La$_2$Te [Pnma, #62]
functional: r2SCAN meta-GGA
largest local moment: 0.37 Bohr magnetons
magnetization: 0.00 T
absolute value of the spin polarization at E$_F$: 0.00 %
energy gain of the FM state over the most stable alternative spin configuration: -54 meV per magnetic atom

Sr$_4$RuO$_6$ [R$\bar{3}$c, #167]
functional: r2SCAN meta-GGA
largest local moment: 1.17 Bohr magnetons
magnetization: 0.00 T
energy gain of the FM state over the most stable alternative spin configuration: -7 meV per magnetic atom

YbAgS$_2$ [I4$_1$/amd, #141]
functional: r2SCAN meta-GGA
remark: the magnetic order is undecided
largest local moment: 0.60 Bohr magnetons
magnetization: 0.09 T
absolute value of the spin polarization at E$_F$: 84 %
energy gain of the FM state over the most stable alternative spin configuration: 2 meV per magnetic atom

Fe2HoB2 [I4/mmm, tetragonal]
functional: r²SCAN+rVV10
remark: 4f moments left out
largest local moment: 1.78 Bohr magnetons
magnetization: 0.64 T
absolute value of the spin polarization at E$_F$: 27 %
energy gain of the FM state over the most stable alternative spin configuration: 6 meV per magnetic atom

molysite (FeCl$_3$)
functional: r²SCAN+U+rVV10
largest local moment: 4.06 Bohr magnetons
magnetization: 0.00 T
energy gain of the FM state over the most stable alternative spin configuration: -4 meV per magnetic atom
experiment: ordered moment 4.3 μB (for Fe, at 4.2 K, by neutron diffraction)

Ge$_2$VO$_6$ [P4$_2$/mnm, #136]
functional: r²SCAN+U
largest local moment: 0.82 Bohr magnetons
magnetization: 0.00 T
energy gain of the FM state over the most stable alternative spin configuration: -8 meV per magnetic atom

Li$_3$Ta$_4$O$_{12}$ [P1, #1]
functional: r2SCAN meta-GGA
remark: the magnetic order is undecided
largest local moment: 0.70 Bohr magnetons
magnetization: 0.05 T
energy gain of the FM state over the most stable alternative spin configuration: 0.0 meV per magnetic atom

PaV$_3$O$_6$ [R3, #146]
functional: r2SCAN meta-GGA
largest local moment: 1.90 Bohr magnetons
magnetization: 0.20 T
energy gain of the FM state over the most stable alternative spin configuration: -75 meV per magnetic atom

Ti$_2$NbBi [P4$_2$/mmc, #131]
functional: r2SCAN meta-GGA
largest local moment: 0.63 Bohr magnetons
magnetization: 0.28 T
absolute value of the spin polarization at E$_F$: 38 %
energy gain of the FM state over the most stable alternative spin configuration: 14 meV per magnetic atom

Sr$_5$Nb$_5$O$_{17}$ [Pnnm, #58]
functional: HSE06 hybrid DFT
largest local moment: 0.12 Bohr magnetons
magnetization: 0.00 T

Li$_4$Ni(PO$_4$)$_2$ [P2$_1$/c, #14]
functional: r²SCAN+U
remark: the magnetic order is undecided
largest local moment: 1.69 Bohr magnetons
magnetization: 0.00 T
energy gain of the FM state over the most stable alternative spin configuration: 0.0 meV per magnetic atom

RbGd$_2$CuSe$_4$ [Cmcm, #63]
functional: r2SCAN meta-GGA
largest local moment: 6.98 Bohr magnetons
magnetization: 0.00 T
energy gain of the FM state over the most stable alternative spin configuration: -4 meV per magnetic atom

A-site-ordered perovskite PrCu3Mn4O12
functional: r2SCAN meta-GGA
remark: 4f moments left out; the magnetic order is undecided
largest local moment: 2.73 Bohr magnetons
magnetization: 0.60 T
absolute value of the spin polarization at E$_F$: 100 %

Ca$_2$CoO$_3$ [Immm, #71]
functional: r²SCAN+rVV10
remark: the magnetic order is undecided
largest local moment: 0.88 Bohr magnetons
magnetization: 0.16 T
energy gain of the FM state over the most stable alternative spin configuration: 1 meV per magnetic atom

Th3IrTe2 [P4/mmm]
functional: r²SCAN+rVV10
remark: the magnetic order is undecided
largest local moment: 0.22 Bohr magnetons
magnetization: 0.08 T
absolute value of the spin polarization at E$_F$: 19 %
energy gain of the FM state over the most stable alternative spin configuration: 3 meV per magnetic atom

Nb2Mn3Ir [P63/mmc]
functional: r2SCAN meta-GGA
largest local moment: 3.05 Bohr magnetons
magnetization: 0.00 T
absolute value of the spin polarization at E$_F$: 0.00 %
energy gain of the FM state over the most stable alternative spin configuration: -185 meV per magnetic atom

Ho$_2$Fe$_2$Si$_2$C [C2/m, #12]
functional: r²SCAN+rVV10
remark: 4f moments left out
largest local moment: 1.36 Bohr magnetons
magnetization: 0.00 T
absolute value of the spin polarization at E$_F$: 0.00 %
energy gain of the FM state over the most stable alternative spin configuration: -28 meV per magnetic atom

Ta$_4$FeGe [P4/mcc, #124]
functional: r2SCAN meta-GGA
largest local moment: 1.46 Bohr magnetons
magnetization: 0.00 T
absolute value of the spin polarization at E$_F$: 0.00 %
energy gain of the FM state over the most stable alternative spin configuration: -16 meV per magnetic atom

tetragonal spinel Mn$_2$TiO$_4$
functional: r2SCAN meta-GGA
largest local moment: 4.10 Bohr magnetons
magnetization: 0.00 T
energy gain of the FM state over the most stable alternative spin configuration: -72 meV per magnetic atom
experiment: ordered moment 4.8 μB (α, for Mn, Mn II and Mn III sites, neutron diffraction); Mn2TiO4 (spinel, Fd-3m): saturation moment per atom 0.0643 μB

Gd3YV4O16 [C222]
functional: r²SCAN+U
remark: the magnetic order is undecided
largest local moment: 6.88 Bohr magnetons
magnetization: 0.25 T
energy gain of the FM state over the most stable alternative spin configuration: -1 meV per magnetic atom

usovite-type Ba$_2$CaCoV$_2$F$_{14}$
functional: r²SCAN+U
largest local moment: 2.62 Bohr magnetons
magnetization: 0.00 T
energy gain of the FM state over the most stable alternative spin configuration: -4 meV per magnetic atom

Sc$_3$ReB$_7$ [Cmcm, #63]
functional: r2SCAN meta-GGA
remark: the magnetic order is undecided
largest local moment: 0.31 Bohr magnetons
magnetization: 0.05 T
absolute value of the spin polarization at E$_F$: 34 %
energy gain of the FM state over the most stable alternative spin configuration: 3 meV per magnetic atom

Y$_2$CoSi$_2$ [C2/m, #12]
functional: r²SCAN+rVV10
largest local moment: 0.93 Bohr magnetons
magnetization: 0.16 T
absolute value of the spin polarization at E$_F$: 29 %
energy gain of the FM state over the most stable alternative spin configuration: 7 meV per magnetic atom

oP10-FeB$_4$
functional: r2SCAN meta-GGA
remark: the magnetic order is undecided
largest local moment: 0.14 Bohr magnetons
magnetization: 0.06 T
absolute value of the spin polarization at E$_F$: 58 %
energy gain of the FM state over the most stable alternative spin configuration: 2 meV per magnetic atom